First-principles data

NbTaN2 [C2], (010)-plane biaxial strain: -1% by PET-MAD-S 1.6 (machine-learned potential) -> volume per atom 11.3 Å3/atom
WNbC2 [Pmm2], on the lattice of WVC2 by DFT (PBEsol) -> density of electronic states g(E) within roughly 0.2 eV on either side of the Fermi level 0.527 states/eV per atom, average band velocity magnitude at E_F 4.211 10⁵ m/s
Sn2PbBaO6 [P4/mmm] by DFT (LDA) -> Hill-averaged shear modulus G_H 95.75 GPa, Young's modulus (Voigt–Reuss–Hill average) 242.0 GPa, elastic stiffness coefficient c11 308.5 GPa, elastic stiffness coefficient c12 103.7 GPa, elastic stiffness coefficient c13 99.24 GPa
NaLuSSe [I4_1md], +0.5% [110] uniaxial strain by DFT (PBE) -> softest optical mode frequency at q = 0 (negative if unstable) 52.00 cm^-1, mean clamped-ion dielectric constant 6.083, direction-averaged n(0) 2.466
GaBSb2 [R3m] by DFT (PBEsol) -> density of electronic states g(E) within roughly 0.2 eV on either side of the Fermi level 0.067 states/eV per atom
PbSe2O5 [P2_1/c] by MACE-MPA-0 (machine-learned potential) -> volume per atom 17.8 Å3/atom [experimental value: volume = 15.58 Å³/atom (295 K, diffraction)]
Bi3Ba4NaO [I4/mcm], +3% [001] uniaxial strain by DFT (PBEsol) -> average transverse strain -0.903 %
SbB2N3 [Cmc21] by DFT (PBE) (remark: doubtful: it includes the strain energy of another functional's geometry) -> formation energy from the elements -0.51 eV per atom
Ga4InSb5 [Imm2] by DFT (LDA) -> volume per atom 28.9 Å3/atom
ZnAl2O4 spinel [Fd-3m], -2.4% biaxial strain in the (001) plane by DFT (PBE) (remark: doubtful: the differences between the cells may be largely numerical noise or rounding) -> m_e* 0.35 m_e
Nb7TiN8 [Pmmm] by PET-OMAD-S (machine-learned potential) (remark: without LO-TO splitting) -> top zone-centre optical mode 615 cm^-1
Ca2Zn3O5 [Immm] by DFT (PBE) -> calculated band gap 0.53 eV
Sn4ZrS10 [P-3m1] by PBE+D3(BJ) -> calculated minimum direct band gap 1.431 eV
SnTiSr2O6 [I4/m], +1% [110] uniaxial strain by vdW-DF-C09 -> calculated minimum direct band gap 2.856 eV
HgCd2S2Se [P3m1], (0001)-plane biaxial strain: -0.8% by DFT (PBE) -> volume per atom 27.4 Å3/atom
Pb2P2S7 [C2], +0.5% [001] uniaxial strain by mBJ -> hole effective mass (harmonic mean over directions) 1.440 m_e
HfZrO4 [R-3m], at 6 GPa by DFT (r2SCAN) -> volume per atom 10.6 Å3/atom
alpha-Cr2O3 by TPSS -> maximum local spin moment 2.321 μB [experimental value: ordered moment = 2.8 μB (for Cr, 4.2 K)]
B2NP [P-6m2] by PET-OMat-S (machine-learned potential) (remark: doubtful: it includes the strain energy of another functional's geometry) -> formation energy from the elements 0.13 eV per atom
ZnMg2N2 [I4/mmm] by DFT (PBE) -> calculated band gap 0.46 eV
GaS [Fm-3m] by PBE+D3(BJ) -> volume per atom 17.6 Å3/atom [experimental value: GaS (P63/mmc): volume = 21.57 Å³/atom (diffraction)]
Fe2Ni [Fm-3m] by PET-OMat-S (machine-learned potential) (remark: without LO-TO splitting) -> top zone-centre optical mode 259 cm^-1
Pt4GeSi [Pmmn], on the lattice of Ni4GeSi by DFT (r2SCAN) -> density of electronic states g(E) within roughly 0.4 eV on either side of the Fermi level 0.325 states/eV per atom
antiperovskite SnCa3O by DFT (PBEsol) -> Hill-averaged shear modulus G_H 50.14 GPa, Young's modulus (Voigt–Reuss–Hill average) 117.6 GPa, elastic stiffness coefficient c11 119.5 GPa, elastic stiffness coefficient c12 30.17 GPa, elastic stiffness coefficient c44 54.15 GPa